First-principles data

MACE-MPA-0 (machine-learned potential) run on orthorhombic Pb4Sn2Ta2O13 in Imm2, no. 44 finished: volume = 14.8 Å³/atom
DFT (PBE) run on orthorhombic MnFe2Co4Ni5 in Pmm2, no. 25, biaxially strained by +1.6% in the (001) plane finished: longest distance from Ni to its first shell of neighbours = 2.546 Å, strain normal to the (001) plane = -1.947 %
DFT (PBE) run on tetragonal Sr2TiSnO6 in I4/m, no. 87, +3% axial strain along [001] at fixed cross-section finished: mean electron mass = 0.54 m_e
r2SCAN meta-GGA run on tetragonal InGa2As2Sb in I-4m2, no. 119 finished: lowest optical phonon at the zone centre (negative if imaginary) = 58.61 cm⁻¹
DFT (PBEsol) run on hexagonal Ti3Pt3GeSi2 in P-6, no. 174, [1-100], [0001] shear strain component = +1.12% finished: theoretical band gap = 0.00 eV
PBE+D3(BJ) run on monoclinic arsenic telluride (As2Te3) in C2/m, no. 12, -0.8% uniaxial strain parallel to [100] finished: volume = 27.3 Å³/atom; vs experimental value: unstrained As2Te3 (C2/m): volume = 28.25 Å³/atom (diffraction)
GFN1-xTB (tight binding) run on B1 indium arsenide finished: elastic constant C11 = 293.9 GPa, elastic constant C12 = -7.40 GPa, elastic constant C44 = -5.58 GPa
BLYP run on trigonal RuNbN2 in P3m1, no. 156 finished: theoretical band gap = 0.00 eV
PBE+D3(BJ) run on Sn3CuO4 in P4mm finished: net moment = 0.10 μB/atom
rev-vdW-DF2 run on monoclinic WTiMo2Te8 in Cm, no. 8 finished: lattice constant a = 28.34 Å, lattice constant b = 3.569 Å, lattice constant c = 6.215 Å, density = 7.823 g/cm³, mean distance to the nearest neighbour = 2.738 Å, β of the conventional cell = 102.7 °
DFT (PBEsol) run on trigonal In3AlSbAs3 in P3m1, no. 156 finished: volume = 28.4 Å³/atom
DFT (PBEsol) run on hexagonal PtTe in P6_3/mmc, no. 194 (remark: doubtful: it includes the strain energy of another functional's geometry) finished: energy relative to the R-3m structure = 119.5 meV/atom
SevenNet-l3i5 (machine-learned potential) run on monoclinic TaNbO5 in P2_1/m, no. 11, (001) in-plane biaxial strain of +3.6%, no out-of-plane cell relaxation finished: energy relative to the unstrained cell = 47.34 meV/atom, mean in-plane stress, positive in tension = 14.02 GPa
PET-OMat-S+D3(BJ) (machine-learned potential) run on orthorhombic Mg2Zn2S3Se in Amm2, no. 38, biaxially strained by -2% in the (100) plane finished: energy relative to the unstrained cell = 6.089 meV/atom, mean in-plane stress, positive in tension = -2.247 GPa
PET-MAD-S 1.6+D3(BJ) (machine-learned potential) run on trigonal calcium nitride hydride (Ca2NH) in P-3m1, no. 164 finished: energy of formation = -0.91 eV/atom
PBEsol+D3 run on monoclinic CuSbBr4 in P2/m, no. 10 finished: mean electron mass = 0.34 m_e
HSE06@PBE run on rhombohedral KLiTa2O6 in R3, no. 146, at p = 3 GPa finished: theoretical band gap = 4.82 eV
PET-MAD-S 1.6 (machine-learned potential) run on cubic RuSi2 in Fm-3m, no. 225, same cell size and shape as CoSi2 finished: elastic constant C11 = 409.7 GPa, elastic constant C12 = 364.0 GPa, elastic constant C44 = -2.50 GPa
DFT (PBE) run on seifertite (SiO2) in Pbcn finished: density = 4.215 g/cm³, mean distance to the nearest neighbour = 1.779 Å, lattice constant a = 4.114 Å, lattice constant b = 5.082 Å, lattice constant c = 4.528 Å, mean distance from the Si site to its 6 nearest neighbours = 1.801 Å; vs experimental value: density = 4.2949 g/cm³ (seifertite), a = 4.099, b = 5.018, c = 4.547 Å (powder, on the paper's own axes)
CHGNet 0.3.0 (machine-learned potential) run on cubic MgPb2TeO6 in Fm-3m, no. 225, biaxially strained by -0.5% in the (001) plane finished: volume = 13.1 Å³/atom; vs experimental value: unstrained MgPb2TeO6 (Fm-3m): volume = 12.72 Å³/atom (diffraction)
PBE+D3(BJ) run on AlB3N4 in Pmm2 finished: volume = 9.9 Å³/atom
rev-vdW-DF2 run on trigonal Mo2STe3 in P3m1, no. 156, (0001) in-plane biaxial strain of +2%, no out-of-plane cell relaxation finished: mean distance to the nearest neighbour = 2.646 Å, shortest distance from Mo to its first shell of neighbours = 2.475 Å, longest distance from Mo to its first shell of neighbours = 2.747 Å
r2SCAN meta-GGA run on NbHfO4 in Cmmm finished: lowest optical phonon at the zone centre (negative if imaginary) = 109.5 cm⁻¹
PET-OMat-S (machine-learned potential) run on trigonal NiPt3Al6 in P3m1, no. 156 finished: volume = 15.7 Å³/atom
rev-vdW-DF2 run on monoclinic MoTiSe3Te in P2_1/m, no. 11 finished: lattice constant a = 6.210 Å, lattice constant b = 3.443 Å, lattice constant c = 12.49 Å, density = 6.323 g/cm³, mean distance to the nearest neighbour = 2.583 Å, β of the conventional cell = 90.18 °
DFT (PBEsol) run on cubic nickel disilicide (NiSi2) in Fm-3m, no. 225 finished: energy of formation = -0.45 eV/atom; vs experimental value: formation enthalpy = -20.7 kcal/mol (CaF2 type)
DFT (PBE) run on PtNiCu2Al4 in Pmm2, +4.5% shear strain between [001] and [010] finished: density of states within about 0.2 eV of the Fermi level = 0.253 states/eV per atom, energy relative to the unstrained cell = 1.934 meV/atom
DFT-LDA run on trigonal CsRbCl2 in P-3m1, no. 164, biaxially strained by +3% in the (0001) plane finished: theoretical band gap = 4.73 eV
MACE-MPA-0 (machine-learned potential) run on molybdenum ditelluride (MoTe2), 2D form, ε_biax = +0.8% in plane finished: energy relative to the unstrained cell = 1.312 meV/atom, mean in-plane stress, positive in tension = 0.692 N/m
r2SCAN meta-GGA run on PbV3O4F6 in Fm-3m finished: net moment = 0.21 μB/atom
SevenNet-l3i5+D3(BJ) (machine-learned potential) run on rhombohedral CdZn4Te5 in R3m, no. 160 finished: bulk modulus = 48 GPa
HSEsol run on rhombohedral Bi2FeAlO6 in R3, no. 146 (remark: not the ground state) finished: largest spin moment on one atom = 4.184 μB